crystal & symmetry & case & observed & method & energy of formation [eV/atom] \\
\hline
NaPbZrVO6 & R3m & - & - & r2SCAN meta-GGA & -2.52 \\
tetragonal LaNiGe$_2$Si & I4mm & - & - & r2SCAN meta-GGA & -0.64 \\
cubic ZrSBr & F-43m & - & - & r2SCAN meta-GGA & -1.69 \\
rhombohedral Ta$_2$CuC & R-3m & - & - & r2SCAN meta-GGA & -0.29 \\
ZnAlSbTe & Pmn21 & - & - & r2SCAN meta-GGA & -0.41 \\
Mn3TiO8 & Pm & - & - & r²SCAN+U & -2.17 \\
orthorhombic Cr$_6$AlSi$_2$B$_6$ & Cmmm & - & - & DFT (PBEsol) & -0.50 \\
hexagonal Sc$_2$MoTc$_3$ & P6$_3$/mmc & - & - & DFT-LDA & -0.23 \\
hexagonal KH & P6$_3$/mmc & - & KH (cubic, Fm-3m): formation enthalpy -58 kJ/mol & r2SCAN meta-GGA & -0.27 \\
MgSnP2 & I-42d & - & - & r²SCAN+rVV10 & -0.41 \\
monoclinic Cs$_2$HgGe$_2$ & C2/m & - & - & r²SCAN+rVV10 & -0.10 \\
cubic PtCdBi & F-43m & - & - & r²SCAN+rVV10 & -0.30 \\
MgAl4Te7 & P1 & - & - & HSEsol & -0.60 \\
cubic MgCo & Fd-3m & - & - & r2SCAN meta-GGA & 0.04 \\
monoclinic TaSb$_2$ & C2/m & - & - & r²SCAN+rVV10 & -0.20 \\
tetragonal TlCu$_2$Se$_2$ & I4/mmm & - & formation enthalpy -118.6 kJ/mol, or -0.2459 eV/atom (298 K, EMF of cells with a Cu+ solid electrolyte) & r2SCAN meta-GGA & -0.32 \\
triclinic ordered Ga$_2$Te$_{1.5}$Se$_{1.5}$ & P1 & - & - & r²SCAN+rVV10 & -0.53 \\
triclinic MgAl$_2$Ti$_3$O$_{10}$ & P-1 & - & - & r2SCAN meta-GGA & -3.25 \\
monoclinic CsGaTe$_2$ & C2/c & - & - & r²SCAN+rVV10 & -0.87 \\
orthorhombic ThRhPd$_2$ & Cmcm & no spin & - & r²SCAN+rVV10 & -0.86 \\
K4Li2WNiAs4 & I222 & - & - & r²SCAN+rVV10 & -0.54 \\
tetragonal Ag$_2$Sn$_2$Ge$_3$P$_6$ & I-42m & - & - & r²SCAN+rVV10 & -0.03 \\
trigonal Hf$_3$Te$_2$Se$_4$ & P31m & - & - & r²SCAN+rVV10 & -1.35 \\
hexagonal BiZr$_3$Te$_2$ & P-62m & - & - & r²SCAN+rVV10 & -0.83 \\